Calculated properties

1. MgY₂Te₄ (space group P6̄m2, #187), biaxially strained by +2% in the (0001) plane: DFT-PBE theoretical band gap 1.16 eV
2. Sn₆C₅Ge (space group P3m1, #156): optB88-vdW theoretical band gap 0.00 eV
3. HfSn₃Se₈ (space group Pm3̄m, #221), at 4 GPa: rSCAN theoretical band gap 0.00 eV
4. YGaN₂ (space group P3m1, #156): DFT-HSE06 theoretical band gap 1.94 eV
5. ordered Zr₀.₅Ti₀.₅O₂ (space group Cmmm, #65): r2SCANh theoretical band gap 3.34 eV [experiment: Zr0.5Ti0.5O2 (alloy, Pbcn): band gap = 3.65 eV (diffuse reflectance at room temperature)]
6. InAsO₄ (indium orthoarsenate) (space group P3₁21, #152), biaxially strained by +1.6% in the (0001) plane: HSE06@PBE theoretical band gap 4.21 eV
7. ordered Sn₀.₁Si₀.₄Ge₀.₅ (space group I4̄m2, #119), uniaxial strain ε = +0.5% along [110]: DFT (LDA) theoretical band gap 0.18 eV
8. ordered In₀.₅Ga₀.₅S₀.₁₂₅Se₀.₈₇₅ (space group P3m1, #156), biaxially strained by -0.75% in the (0001) plane: HSE06@PBE theoretical band gap 1.35 eV
9. GaAl₂P₃ (space group P3m1, #156): DFT-PBE theoretical band gap 1.56 eV
10. ordered Ge₀.₇₅Si₀.₂₅ (space group R3̄m, #166), biaxially strained by +1% in the (0001) plane: HSEsol (remark: doubtful: the step to a band edge, which was taken from another method's bands, may not hold here) theoretical band gap 0.68 eV
11. TaW₂MoS₈ (space group P3m1, #156), uniaxial strain ε = +1.5% along [11̄00]: PBE+D3(BJ) theoretical band gap 0.00 eV
12. GaSc3O6 (space group R3), -0.5% biaxial strain in the (0001) plane: WC theoretical band gap 4.29 eV
13. RuRh (space group R3̄m, #166), biaxially strained by -0.75% in the (112̄0) plane: DFT-PBE theoretical band gap 0.00 eV
14. TiTaSi₂ (space group Pmm2, #25), at 2.5 GPa: DFT-PBE theoretical band gap 0.00 eV
15. InVCSn (space group P3m1): DFT-r2SCAN theoretical band gap 0.00 eV
16. SrTiO₃ (strontium titanium trioxide) (space group P4mm, #99): DFT-HSE06 theoretical band gap 3.28 eV [experiment: SrTiO3 (Pm-3m): band gap = 3.2 eV (bulk)]
17. TaWCrN₃ (space group P3m1, #156): DFT (LDA) theoretical band gap 0.00 eV
18. rock-salt potassium bromide: DFT-PBEsol theoretical band gap 4.33 eV [experiment: band gap = 7.4 eV]
19. Ca₂LaCP (space group P4mm, #99), biaxially strained by -0.75% in the (001) plane: DFT-PBEsol theoretical band gap 0.00 eV
20. W₂MoReS₈ (space group P3m1, #156): DFT-PBEsol theoretical band gap 0.00 eV
21. Ca₂H₃PO₆ (space group P6̄2m, #189), uniaxial strain ε = +3.6% along [0001]: DFT-r2SCAN theoretical band gap 2.09 eV
22. CsInCl4 (space group P42/nmc): DFT-PBEsol theoretical band gap 3.77 eV
23. SrHfO₃ (strontium hafnium oxide) (space group R3m, #160): B3LYP theoretical band gap 5.74 eV [experiment: SrHfO3 (cubic perovskite, Pm-3m): band gap = 6.1 eV]
24. MgZnSe2 (space group P3m1): DFT-PBEsol theoretical band gap 1.73 eV